{"formula": "Al2O3", "sg": "Cmc21", "case": "+3% biaxial strain in the (001) plane", "xc": "DD-r2SCANH", "calculated direct band gap [eV]": 8.163, "observed": "unstrained Al2O3 (sapphire, R-3c): band gap 8.86 eV (perpendicular orientation)"}
{"formula": "Cd₅O₆Sr", "sg": "C2/m, monoclinic", "xc": "DFT (r2SCAN)", "volume [Å³/atom]": 14}
{"formula": "AuCoSr₄", "sg": "P4/mmm, tetragonal", "xc": "SevenNet-0 (machine-learned potential)", "maximum zone-centre phonon frequency ω_max of the modelled cell [cm^-1]": 113.1}
{"formula": "discandium carbide", "sg": "I4₁/amd, tetragonal", "case": "fixed Sc₂O cell", "xc": "DFT (PBEsol)", "ρλ figure of merit for c-axis transport [10⁻¹⁶ Ω m²]": 22.96}
{"formula": "FeLiO₆Zr₂", "sg": "R3, rhombohedral", "xc": "rigid-ion Morse (force field)", "maximum zone-centre phonon frequency ω_max of the modelled cell [cm^-1]": 824.6}
{"formula": "HgLuO₂Y", "sg": "I4mm, tetragonal", "xc": "rev-vdW-DF2", "electronic density of states near the Fermi level (within about 0.2 eV) [states/eV per atom]": 0.221}
{"formula": "ordered Cd₀.₇₅Zn₀.₂₅O", "sg": "Pm, monoclinic", "case": "[001], [010] shear strain component = +3.6%", "xc": "DFT (r2SCAN)", "remark": "without LO-TO splitting", "highest Γ-point phonon frequency [cm^-1]": 510}
{"formula": "ScAgZn2", "sg": "F-43m", "xc": "MS2", "formation enthalpy [eV per atom]": -0.3}
{"formula": "chalcopyrite CdSb₂Sn", "case": "(100) biaxial strain, ε = +2.4%", "xc": "hybrid DFT (HSE06)", "calculated energy band gap [eV]": 0.0}
{"formula": "Fr₂I₅Na₃", "sg": "C2/m, monoclinic", "xc": "hybrid DFT (HSE06)", "remark": "doubtful", "hole conductivity effective mass (directional harmonic mean) [m0]": 1.080}
{"formula": "Au₃Cr", "sg": "Pm3̄m, cubic", "xc": "rMGGAC", "calculated energy band gap [eV]": 0.0}
{"formula": "InBN2", "sg": "P-4m2", "case": "at 4.5 GPa", "xc": "DFT (r2SCAN)", "a-axis length [Å]": 2.911, "length of lattice vector c [Å]": 4.640, "crystallographic density Dx [g/cm^3]": 6.487, "average nearest-neighbor distance [Å]": 1.772, "smallest first-neighbour distance of boron [Å]": 1.662, "longest B–X distance (X = first-shell neighbor) [Å]": 1.662}
{"formula": "ordered Hg₀.₂₅Cd₀.₇₅S₀.₅Te₀.₅", "sg": "P3m1, trigonal", "xc": "DFT (LDA)", "formation enthalpy [eV per atom]": -0.4}
{"formula": "MnNb₃Ta₂", "sg": "R3̄m, rhombohedral", "xc": "DFT (PBEsol)", "formation enthalpy [eV per atom]": 0.0}
{"formula": "V4Cr", "sg": "R-3m", "case": "+2.25% shear strain between [11-20] and [0001]", "xc": "hybrid DFT (HSE06)", "calculated energy band gap [eV]": 0.0}
{"formula": "AlCd₂KSe₄", "sg": "I4̄, tetragonal", "case": "at 2 gigapascals", "xc": "DSH", "calculated energy band gap [eV]": 2.6}
{"formula": "CuOSeY", "sg": "P4/nmm, tetragonal", "case": "at 2.5 gigapascals", "xc": "DFT (r2SCAN)", "relative change in volume ΔV/V0 [%]": -2.627}
{"formula": "zirconium germanate", "sg": "Cmmm, orthorhombic", "xc": "DFT (PBEsol)", "formation enthalpy [eV per atom]": -2.5}
{"formula": "MgTa2O6", "sg": "P42/mnm", "xc": "hybrid DFT (HSE06)", "calculated energy band gap [eV]": 4.4, "observed": "optical gap 4.28 eV (at an unstated temperature, from the absorption edge in transmission, on a single crystal)"}
{"formula": "CsLi2F3", "sg": "I4/mmm", "xc": "DFT (r2SCAN)", "maximum zone-centre phonon frequency ω_max of the modelled cell [cm^-1]": 435.6}
{"formula": "AsIn₄N₃", "sg": "P3m1, trigonal", "case": "under uniaxial strain of -3.6% in the [0001] direction", "xc": "SOGGA", "volume [Å³/atom]": 18}
{"formula": "ordered Hf₂AlSi₁.₅Ge₀.₅", "sg": "Cm, monoclinic", "xc": "DFT (r2SCAN)", "formation enthalpy [eV per atom]": -0.6}
{"formula": "Al₃Ni₂Ta", "sg": "P4/mmm, tetragonal", "xc": "vdW-DF", "formation enthalpy [eV per atom]": -0.5}
{"formula": "Mo₂S₆Sn", "sg": "P3̄m1, trigonal", "case": "fixed Hf₂SnS₆ cell", "xc": "r2SCAN+rVV10", "electronic density of states near the Fermi level (within about 0.2 eV) [states/eV per atom]": 0.462, "degree of spin polarisation around EF [%]": 99.99, "max. atomic spin moment ms [μB]": 1.722}